Lattice constant a, by material and method

CaZn2N2 (P-3m1): calculated: hybrid DFT (HSE06) 3.448 Å; PBE0 3.447 Å; DFT (PBE) 3.473 Å; DFT (r2SCAN) 3.443 Å; DFT (PBEsol) 3.423 Å | lab: 3.464 Å (powder X-ray diffraction)
Tl2MnSnTe4 (I-42m): calculated: hybrid DFT (HSE06) 8.637 Å; DFT (r2SCAN) 8.647 Å | lab: 8.45 Å
NdTl3 (Pm-3m): calculated: DFT (PBEsol) 4.737 Å | lab: 4.737 Å (diffraction)
NpAu2Si2 (I4/mmm): calculated: DFT (PBEsol) 4.156 Å | lab: 4.248 Å (diffraction)